Calculations on RbPb3Br7 in C2/m with r²SCAN+rVV10 yield a m_h* (∥ b) of 0.70 m_e, a hole effective mass at 18° from [101] of 1.7 m_e and a hole effective mass at 3° from [10−1] of 2.6 m_e. With r²SCAN+rVV10, we obtain for PaCs₃Te₈ in I-42m, No. 121 an electric field gradient V_zz at Pa of -14.2 ×10²¹ V/m² and a η_Q(Pa) of 0.00. Calculations on ScNaGe₂Cl₈ in P-1, No. 2 with r²SCAN+rVV10 yield a hole effective mass at 21° from [110] of 0.90 m_e, a hole effective mass m_h* at 21° from [100] of 1.5 m_e and a hole mass 8° off the ab-plane normal of 3.9 m_e. With DFT (r2SCAN), we obtain for NaLa₂C₃O₉F in P-6m2, No. 187 a B/G of 2.57, a longitudinal sound velocity of 5.91 km/s, a transverse elastic wave velocity v_t of 2.99 km/s, an average sound velocity of 3.35 km/s, a Debye temperature of 434 K and a glass limit of κ_lat of 1.2 W/mK. Calculations on Zn₅Sr₆ in Immm, No. 71 with DFT (r2SCAN) yield a first-neighbor distance r(Sr–Zn) of 3.30 Å. With DFT (r2SCAN), we obtain for V₂Nb₃Si₃ in P6₃/mcm, No. 193 a modulus of the vanadium nuclear quadrupole coupling e²Qq/h of 5.37 MHz, a highest-frequency V NQR line of 1.15 MHz, an electric field gradient V_zz at Si of 3.47 ×10²¹ V/m² and a η_Q(Si) of 0.30. Calculations on RhNbTe₂ in P2₁/c, No. 14 with r²SCAN+rVV10 yield a Bader partial charge averaged over Rh sites of -0.62 e, a Bader partial charge averaged over Nb sites of 1.25 e and a Bader partial charge averaged over Te sites of -0.32 e. Experimentally, SiSe2 (Ibam) has a formation enthalpy of -180 kJ/mol (298 K, thermochemical tables). Calculations on SiSe2 in I-42d with r²SCAN+rVV10 yield a ΔH_f of -0.50 eV per atom.